Calculations on an ultrathin sheet of tetragonal C1 Ge2 O2 (I-4m2) (number of layers: 3) with r²SCAN+D3(BJ) yield a computed smallest direct gap of 2.062 eV.
Measurements on bulk TiO2 (rutile, P42/mnm) find a smallest direct gap of 3.2 eV. With DFT-LDA, we obtain for rutile titanium dioxide (1 1 0) (P42/mnm) (film 9.7 angstroms in thickness) a computed smallest direct gap of 1.410 eV.
With DFT-LDA, we obtain for an ultrathin sheet of 1T-SnSSe (number of layers: 4) a computed smallest direct gap of 0.764 eV.
With HSE06@PBE, we obtain for an ultrathin sheet of hexagonal Ga1 In1 S2 (P63mc) (number of layers: 3) a computed smallest direct gap of 1.913 eV.
With r²SCAN, we obtain for orthorhombic Mg2 O3 Zn1 (0 1 0) (Immm) (film 8.6 angstroms in thickness) a computed smallest direct gap of 3.129 eV.
Calculations on trigonal Al2 N1 P1 (11-20) (P3m1) (film 3.5 angstroms in thickness) with HSE yield a computed smallest direct gap of 3.763 eV.
Experimentally, WS2 (R3m) has a smallest direct gap of 2.06 eV (3R, 77 K, A exciton transition energy, exciton binding not added). With rev-vdW-DF2, we obtain for 3R-tungsten disulfide a computed smallest direct gap of 1.875 eV.
Experiment gives bulk SnO2 (tetragonal, P42/mnm) a band gap of 3.6 eV. With HSE06@PBE, we obtain for rutile tin dioxide (1 1 0) (film 10.1 angstroms in thickness) a computed smallest direct gap of 2.333 eV.
As measured, bulk Te (P3121) has a band gap of 0.33 eV. With GGA-PBEsol, we obtain for tellurium-I (0001) (film 6.0 angstroms in thickness) a computed smallest direct gap of 0.846 eV.
With HSE, we obtain for AlNbO4 (Pbcn) a computed smallest direct gap of 4.344 eV.
Calculations on rhombohedral As1 Ga1 In1 P1 (11-20) (R3m) (film 6.2 angstroms in thickness) with HSE06@PBE yield a computed smallest direct gap of 1.426 eV.
Calculations on rhombohedral Ge1 S1 Se1 Sn1 (11-20) (R3m) (film 4.0 angstroms in thickness) with GLLB-SC yield a computed smallest direct gap of 2.633 eV.
With PBE0@PBE, we obtain for monoclinic Al1 Ga1 N2 (0 1 0) (Cm) (film 6.3 angstroms in thickness) a computed smallest direct gap of 4.206 eV.
Experiment gives bulk ZnSe (zincblende, F-43m) a band gap of 2.82 eV (direct). With HSE, we obtain for the (1 1 0) surface plane of ZnSe (zinc selenide) (film 6.1 angstroms in thickness) a computed smallest direct gap of 2.924 eV.
In experiments on SnS2 (P-3m1), the smallest direct gap is 2.88 eV (CdI2 type (C6), direct transition, optical absorption). Calculations on 2H-SnS2 (P-3m1) with B3LYP yield a computed smallest direct gap of 2.910 eV.
With r²SCAN, we obtain for rhombohedral Cd1 Hg1 S5 Zn3 (11-20) (R3m) (film 7.8 angstroms in thickness) a computed smallest direct gap of 2.076 eV.